First-principles data

| Crystal | Space group | Method | Remark | Formation energy [eV atom⁻¹] | measured |
|---|---|---|---|---|---|
| ClH2Sc | P6/mmm | PET-OMat-S (machine-learned potential) | - | -1.0 | - |
| As3Ga2In2P | Pm | DFT-PBE | - | -0.3 | - |
| SnCSi22 | Amm2 | PET-MAD-S 1.6 (machine-learned potential) | - | 0.1 | - |
| PdSe2 | Pa-3 | optB86b-vdW | doubtful: it includes the strain energy of another functional's geometry | -0.3 | - |
| zinc-blende InSb | - | DFT-r2SCAN | doubtful: it includes the strain energy of another functional's geometry | -0.2 | formation enthalpy = -30.5 kJ/mol, or -0.158 eV/atom (298.15 K) |
| In3O6Sc | Cm | DFT-PBEsol | - | -2.1 | - |
| Mo3Ti2 | C2/m | DFT (LDA) | doubtful: it includes the strain energy of another functional's geometry | -0.1 | - |
| ZrSi2N4 | I-42d | PET-MAD-S 1.6 (machine-learned potential) | - | -1.3 | - |
| O4TiZr | Pc | DFT-PBE | - | -3.2 | O4TiZr (alloy, Pbcn): formation enthalpy = -2024 kJ/mol, or -3.496 eV/atom (298.15 K, oxide-melt solution calorimetry) |
| CoGe2NiSi2 | R-3m | DFT-PBE | doubtful: it includes the strain energy of another functional's geometry | -0.3 | - |
| N7Sc4Y3 | C2/m | DFT-r2SCAN | - | -2.1 | - |
| O2Sn | R32 | optB86b-vdW | doubtful: it includes the strain energy of another functional's geometry | -1.4 | O2Sn (cassiterite, P42/mnm): formation enthalpy = -581 kJ/mol, or -2.01 eV/atom (298 K) |